First-principles data

| Crystal | Symmetry | System | Method | Remark | Result | observed |
|---|---|---|---|---|---|---|
| intermetallic IrRhZnSn | - | (110) thin film, thickness ~9 Å, Pt replacing the outermost Ir atoms | DFT (PBEsol) | - | density of states within about 0.2 eV of the Fermi level 0.315 states/eV per atom | - |
| O'3-NaNiO2 | C2/m | - | DFT-LDA | - | density of states within about 0.2 eV of the Fermi level 0.248 states/eV per atom; mean Fermi velocity 1.380 10⁵ m/s; spin polarisation near the Fermi level 85.42 %; largest spin moment on one atom 0.686 μB | ordered moment = 1 μB (monoclinic Jahn-Teller distorted layered structure, powder, for Ni, neutron diffraction) |
| tetragonal intermetallic W$_{8}$Cr | I4/mmm, tetragonal | (100) surface plane, film thickness 9.4 Å | r2SCAN meta-GGA | - | mean distance to the nearest neighbour 2.599 Å; distance between the film's outermost nuclei 7.576 Å; shortest distance between two atoms 2.514 Å | - |
| orthorhombic GdO$_{3}$Ti | - | (100) surface plane, film thickness 5.6 Å | r2SCAN meta-GGA | doubtful | electron affinity 2.88 eV | - |
| NSZr$_{4}$ | - | (110) thin film, approximately 8 Å in thickness, {100}-oriented in the parent tetragonal frame, oxygen in place of the outermost sulfur | HISS+SOC | - | computed band gap 0.00 eV | - |
| monoclinic hafnium zirconium niobium nitride (Hf$_{3}$Zr$_{3}$Nb$_{2}$N$_{8}$) | C2/m, monoclinic | neutral vacant niobium site (Va$_{Nb}$), 48 atoms/cell | r²SCAN+SOC | - | density of states within about 0.4 eV of the Fermi level 0.273 states/eV per atom | - |
| orthorhombic platinum silicide | Pnma, orthorhombic | - | SOGGA | - | density of states within about 0.4 eV of the Fermi level 0.255 states/eV per atom | - |
| orthorhombic FKNb$_{2}$O$_{6}$Sr | Immm, orthorhombic | tantalum atom occupying a niobium lattice site (Ta$_{Nb}$), 1/8 substitution | HSE06 hybrid DFT | - | computed widest gap near the Fermi level 3.423 eV; computed gap between filled and empty levels 3.423 eV | - |